Simulation summary

Calculations on GaZnLa in P63/mmc with r2SCAN+D3(BJ) yield a formation energy per atom of -0.6 eV per atom.
Calculations on InSc2Te in R3m with optB88-vdW yield a density of states N(E) averaged over approximately EF ± 0.2 eV of 0.856 states/eV per atom and an average Fermi velocity of 2.454 10⁵ m/s.
Calculations on Zn4Pt4RhIr3Hf4 in P-43m with vdW-DF-cx (remark: doubtful: it includes the strain energy of another functional's geometry) yield a formation energy per atom of -0.8 eV per atom.
With optB88-vdW, we obtain for Na2Li2MoO4 in C2/m a total magnetic moment per atom of 0.2 μB per atom.
With PBEsol, we obtain for double perovskite YBa2SbO6 in Fm-3m (under +2.25% shear between [110] and [001]) a strain energy of 1.736 meV/atom and a shearing stress (τ) of 1.671 GPa.
With PBEsol, we obtain for Fe2Al3 in P-3m1 (remark: not the ground state) a V/N of 14 Å³/atom.
With r2SCAN, we obtain for Ti5Mg2 in C2/m (+0.75% uniaxial strain along [010]) a V/N of 18 Å³/atom.
With PBEsol, we obtain for AcAgTeO6 in P312 (remark: doubtful: the cells may be in different spin or electronic states, so their differences needn't come from the stated change) a formation energy per atom of -1.5 eV per atom.
Calculations on NbReVS6 in Cm with rev-vdW-DF2 yield a formation energy per atom of -1.0 eV per atom.
When NiO (rocksalt (cubic), Fm-3m) is measured, the band gap is 4.0 eV. Calculations on NiO (nickel oxide) in Pm-3m with PBEsol (remark: not the ground state; doubtful: the cell isn't fully relaxed) yield a calculated bandgap energy of 0.0 eV.
With PET-MAD-S 1.6 (machine-learned potential), we obtain for GaAu2Mg2 in Immm a V/N of 19 Å³/atom.
With LDA, we obtain for AuScSr2O6 in Fm-3m (under 6 GPa) (remark: doubtful) an average electron effective mass of 0.51 mₑ.
With PBEsol, we obtain for PbB2ZrO6 in R-3 a lowest optical phonon frequency at Γ (imaginary shown as negative) of 79.38 cm^-1, a mean electronic dielectric constant ε∞ of 4.322, a direction-averaged n(0) of 2.079 and a birefringence Δn (ne − no) of -0.118.
Calculations on monoclinic CBr4 in C2/c (at 6 GPa) with r2SCAN+rVV10 yield an average electron effective mass of 1.52 mₑ.
With HSE06, we obtain for Y2OsPt3Si4 in P-4m2 (-2.4% biaxial strain in the (001) plane) a calculated bandgap energy of 0.0 eV.
With MACE-MPA-0 (machine-learned potential), we obtain for BaSiP2O8 in C2/m an isotropic shear modulus μ (Hill approximation) of 54.24 GPa, a VRH Young's modulus of 132.7 GPa, a Poisson's ratio from the Hill-averaged bulk and shear moduli of 0.224, a longitudinal sound velocity vl (polycrystalline) of 6.355 km/s, a transverse elastic wave velocity in the polycrystal of 3.791 km/s and a Debye temperature from elastic wave velocities of 530.9 K.